DFT results

Compound	Symmetry	Case	Functional	Result	lab value
rhombohedral Hf2 N5 Ti2 Zr1	R3̄m	ε_[0001] = +0.75%, uniaxial	GGA-PBE	average volume per atom 11.0 Å³ per atom	-
tetragonal Bi1 Li1 O6 Ti2	P4/mmm	-	MACE-MPA-0 (machine-learned potential)	formation energy -2.49 eV atom⁻¹	-
L12-ordered Fe₃Pt	-	-	PET-OMat-S (machine-learned potential)	average volume per atom 13.1 Å³ per atom	volume = 14.49 Å³/atom (diffraction)
orthorhombic Hf3 O8 Ti1	Cmmm	-	r²SCAN	CBM effective mass 1.51 m₀	-